First-principles data

monoclinic Pb₂SSeTe₂ (C2/m) | PBEsol | electronic DOS in a window of about ±0.4 eV centered on the Fermi energy: 0.475 states/eV per atom
MgSO4 (Cmcm) | PBEsol | wavenumber of the lowest-lying optical phonon at the Brillouin zone centre (negative if imaginary): 148.0 cm-1 | mean clamped-ion dielectric constant: 2.606 | mean long-wavelength refractive index: 1.614; vs experimental value: refractive index 1.56 (orthorhombic, at 589 nm, single value)
rutile-type F₂Mg, +1.5% equibiaxial strain in (001) | PBE | unit-cell parameter a: 4.754 Å | cell length c: 3.058 Å | mass per unit volume: 2.994 g cm⁻³ | average distance from each atom to its closest neighbor: 2.020 Å | shortest F–neighbor distance in the first coordination shell: 2.020 Å | distance from F to its farthest first-shell neighbor: 2.042 Å; vs experimental value: unstrained F2Mg (rutile, P42/mnm): a = 4.64, c = 3.06 Å; unstrained F2Mg (sellaite, P42/mnm): density 3.148 g/cm³ (artificial material)
Ba₃Cl₅I, 2D sheet | HSE06@PBE (remark: doubtful) | ionization potential: 7.81 eV
CuAu-I ordered In₀.₅Ga₀.₅As (P4̄m2) | SevenNet-l3i5+D3(BJ) (machine-learned potential) | mean atomic volume: 25.7 A^3/atom
orthorhombic AlGa₃N₂Sb₂ (Cmm2) | MACE-MPA-0 (machine-learned potential) (remark: doubtful: it relaxed to a cell whose proportions differ from the given one's by over 8%; without LO-TO splitting) | top zone-centre optical mode: 506 cm-1
cubic Cs₂F₆MoNa (Fm3̄m), biaxially strained by +2.4% in the (111) plane, cell otherwise fixed | PBEsol | maximum local spin moment: 2.524 μ_B
rhombohedral FeGaInO₄ (R3m) | PBE (remark: not the ground state) | magnetization M: 0.59 μB/atom
tetragonal Fe₂MnNi₉ (P4/mmm), -0.8% equibiaxial strain in (001) | PBEsol | magnetization M: 1.19 μB/atom
rhombohedral ordered Ta₀.₅Nb₀.₅P (R3̄m) | r2SCAN | mass per unit volume: 8.630 g cm⁻³ | average distance from each atom to its closest neighbor: 2.523 Å | unit-cell parameter a: 3.569 Å | cell length c: 17.58 Å | P-site bond length averaged over the 6 nearest neighbours: 2.528 Å
orthorhombic CdMgO₄Zn₂ (Pmm2) | LDA (remark: without LO-TO splitting) | top zone-centre optical mode: 572 cm-1
cubic AuLi₃ (Fm3̄m) | PBE (remark: without LO-TO splitting) | top zone-centre optical mode: 365 cm-1
tetragonal BiGeScTe₄ (I4̄m2), +3% [001] uniaxial strain | PBEsol | strain energy: 8.400 meV per atom | uniaxial stress σ (positive in tension): 2.733 GPa
cubic Mg₄N₄Ti (P4̄3m) | PBEsol | elastic tensor component C44: 74.16 GPa | ν (Hill average): 0.253 | longitudinal acoustic velocity (polycrystalline average): 8.932 km s⁻¹ | polycrystalline transverse sound velocity: 5.136 km s⁻¹ | θD^el: 734.8 K
2H-SSeW (P6₃mc) | r2SCAN+rVV10 | computed energy band gap: 1.07 eV; vs experimental value: SSeW (P3m1): optical gap 1.89 eV (film, 1 layer, 4 K, reflectance contrast and photoluminescence)
trigonal Mo₂Rh₃ (P3̄m1) | WC | electronic DOS in a window of about ±0.2 eV centered on the Fermi energy: 1.314 states/eV per atom